Simulation summary

With LDA, we obtain for BaGeTeO6 (space group P-6c2, hexagonal) (remark: doubtful: it includes the strain energy of another functional's geometry) an enthalpy of formation of -2.19 eV atom⁻¹.
Calculations on PdSn4 (space group Ccce, orthorhombic) with MACE-MPA-0 (machine-learned potential) yield an enthalpy of formation of -0.24 eV atom⁻¹. Experimentally, it has a formation enthalpy of -135 kJ/mol.
With r2SCAN+D3(BJ)-ATM+SOC, we obtain for Rb2ScCl5 (space group P4/mmm, tetragonal) an enthalpy of formation of -2.44 eV atom⁻¹.
With r²SCAN, we obtain for In2AlGaP2Sb2 (space group Cm, monoclinic) an enthalpy of formation of -0.32 eV atom⁻¹.
With RPA@r2SCAN, we obtain for Ti2GaO (space group R3m, rhombohedral) an enthalpy of formation of -1.55 eV atom⁻¹.
Calculations on WC-type HfS with MS1 yield an enthalpy of formation of -1.52 eV atom⁻¹.
Calculations on Mg2HfZn6 (space group P6/mmm, hexagonal) with GGA-PBEsol yield an enthalpy of formation of -0.13 eV atom⁻¹.
Calculations on CdHgZn2Te4 (space group Cm) with GGA-PBEsol yield an enthalpy of formation of -0.31 eV atom⁻¹.
Calculations on CdZn5STe2Se3 (space group Cm, monoclinic) with GGA-PBEsol yield an enthalpy of formation of -0.56 eV atom⁻¹.
Calculations on Al2AsBi (space group R3m) with GGA-PBEsol yield an enthalpy of formation of -0.10 eV atom⁻¹.
With RPA@r2SCAN, we obtain for PNSe (space group P32) an enthalpy of formation of 0.12 eV atom⁻¹.
With rVV10, we obtain for IrAuSn4 (space group P4/mmm, tetragonal) an enthalpy of formation of -0.18 eV atom⁻¹.
Calculations on Na2In4ICl5 (space group C2/m, monoclinic) with SCAN (remark: doubtful: it includes the strain energy of another functional's geometry) yield an enthalpy of formation of -1.23 eV atom⁻¹.
Calculations on TaNb2N3 (space group Imm2, orthorhombic) with GGA-PBEsol (remark: doubtful: two programs disagree under PBEsol) yield an enthalpy of formation of -1.30 eV atom⁻¹.
Calculations on Ti3TaSn2 (space group P-3m1) with optPBE-vdW yield an enthalpy of formation of -0.26 eV atom⁻¹.
With HSE06, we obtain for In3Al2N2As3 (space group R3m, rhombohedral) an enthalpy of formation of -0.12 eV atom⁻¹.